Computed values

Formula; Symmetry; System; Functional; Remark; Result; experiment
Al1 Ba4 Sn8 Tl1 Zn6; I-42m; -; PET-OMat-S (machine-learned potential); -; "elastic constant C44 26.64 GPa; Poisson's ratio (Hill average) 0.312; longitudinal speed of sound in a polycrystal 3.149 km/s; transverse speed of sound in a polycrystal 1.647 km/s; elastic Debye temperature 181.7 K"; -
Cd6Ag2Ga; P-3m1; -; PET-MAD-S 1.6 (machine-learned potential); -; "elastic constant C11 76.24 GPa; elastic constant C12 57.69 GPa; elastic constant C13 46.00 GPa; elastic constant C33 93.04 GPa; elastic constant C44 3.06 GPa"; -
Al1 N1 Ti3; Pm-3m; -1.5% biaxial strain in the (111) plane; r²SCAN; -; "energy relative to the unstrained cell 3.779 meV/atom; mean in-plane stress, positive in tension -2.880 GPa"; -
Fe1 Lu1 O6 Sr2; Fm-3m; -; PBEsol; not the ground state; largest spin moment on one atom 2.339 μB; -
ordered MnSe0.5Te0.5; Cm; -; PET-OMat-S (machine-learned potential); -; volume 29.0 Å³/atom; -
MgZn2SeTe2; P3m1; -; PET-OMAD-S (machine-learned potential); -; "elastic constant C44 15.88 GPa; Poisson's ratio (Hill average) 0.321; longitudinal speed of sound in a polycrystal 3.811 km/s; transverse speed of sound in a polycrystal 1.956 km/s; elastic Debye temperature 215.8 K"; -
ScI3; P63/m; started as P63; r2SCAN+D3(BJ); -; energy relative to the P63/m structure 0.00 meV/atom; -
S3 V1; P-1; -; LDA; doubtful; density of states within about 0.4 eV of the Fermi level 0.427 states/eV per atom; -
TiCr5Ga2; P-4m2; -; rev-vdW-DF2; -; calculated band gap 0.00 eV; -
AgH4C2N3Te2; P2_1/c; -; vdW-DF3-opt1; doubtful: it includes the strain energy of another functional's geometry; energy of formation 0.02 eV/atom; -
BaNiPdP4; I-4m2; -0.5% uniaxial strain along [100]; HSE06; -; calculated band gap 0.00 eV; -
In1 S1 Sb1 Se2; P3m1; -; rev-vdW-DF2; -; volume 25.6 Å³/atom; -
CS2; P63/mmc; -; PET-OMAD-S (machine-learned potential); doubtful: it includes the strain energy of another functional's geometry; energy relative to the Cmce structure 1248 meV/atom; -
Ca1 O6 Sn2 Sr1; P4/mmm; -; MACE-MPA-0 (machine-learned potential); -; bulk modulus 146 GPa; -
GeFe2O4; Fd-3m; -3% biaxial strain in the (111) plane; PET-OMat-S (machine-learned potential); -; "energy relative to the unstrained cell 15.21 meV/atom; mean in-plane stress, positive in tension -7.630 GPa"; -
Bi2 Ca1 S4; I422; on the lattice of CaIn2S4; MS2; -; density of states within about 0.2 eV of the Fermi level 0.083 states/eV per atom; -
Ge1 O8 Pb5; P-1; +1% biaxial strain in the (001) plane; rev-vdW-DF2; doubtful; hole mass (harmonic mean over directions) 1.790 m_e; -
Au4 Ca1 Pt2; I4/mmm; -2.4% uniaxial strain along [110]; PBEsol; -; volume 18.0 Å³/atom; -
demicheleite-(I) (bismuth sulfoiodide); -; -; rev-vdW-DF2; -; calculated band gap 1.65 eV; optical gap 1.58 eV (light polarised E perpendicular to c)
cobalt antimonate; P-31m; -; B3PW91; -; largest spin moment on one atom 2.743 μB; CoSb2O6 (P42/mnm): ordered moment 3.3 μB (powder, for Co, neutron diffraction)
N1 O2 Sr1 Ta1; Ima2; -3% biaxial strain in the (001) plane; HSE06; -; volume 12.6 Å³/atom; -
Ag3 F7 Hf1; R3m; -; PBEsol; -; mean electron mass 0.59 m_e; -
Cd1 Mg2 Se4 Sn1; Pmm2; -; WC; -; density of states within about 0.2 eV of the Fermi level 0.085 states/eV per atom; -
As3 Be4 Na1; P4/mmm; -; HSE06; -; calculated smallest direct gap 1.613 eV; -
C2 Cr1 Mo1; P-6m2; -; HSEsol; -; calculated band gap 0.00 eV; -
C3 Nb1 Ti5; P31m; -; r2SCAN+D3(BJ)+SOC; -; density of states within about 0.2 eV of the Fermi level 0.765 states/eV per atom; -
PuAl3; Pm-3m; +3% biaxial strain in the (001) plane; LDA; -; "density of states within about 0.4 eV of the Fermi level 1.132 states/eV per atom; energy relative to the unstrained cell 18.21 meV/atom; mean in-plane stress, positive in tension 4.922 GPa"; -
Al3 Co2 Cu1; P4/mmm; +1.5% biaxial strain in the (100) plane, other dimensions held; LDA; -; "density of states within about 0.2 eV of the Fermi level 0.434 states/eV per atom; energy relative to the unstrained cell 6.272 meV/atom; mean in-plane stress, positive in tension 5.582 GPa"; -
Se1 V2; P4/nmm; +2.4% uniaxial strain along [001]; rev-vdW-DF2; -; "density of states within about 0.2 eV of the Fermi level 0.861 states/eV per atom; energy relative to the unstrained cell 1.775 meV/atom; uniaxial stress, positive in tension 1.399 GPa"; -
C7H7ClO4; P-1; -; rVV10; doubtful; mean electron mass 6.73 m_e; -
Fe1 Hf4 Zn3; P4/mmm; spins alternating (110) planes; PBEsol; -; "density of states within about 0.4 eV of the Fermi level 0.614 states/eV per atom; largest spin moment on one atom 0.001 μB; energy relative to the ferromagnetic start 57.06 meV per Fe atom"; -
TaP; I41md; -0.8% uniaxial strain along [110]; PBEsol; -; "energy relative to the unstrained cell 1.381 meV/atom; uniaxial stress, positive in tension -3.545 GPa"; -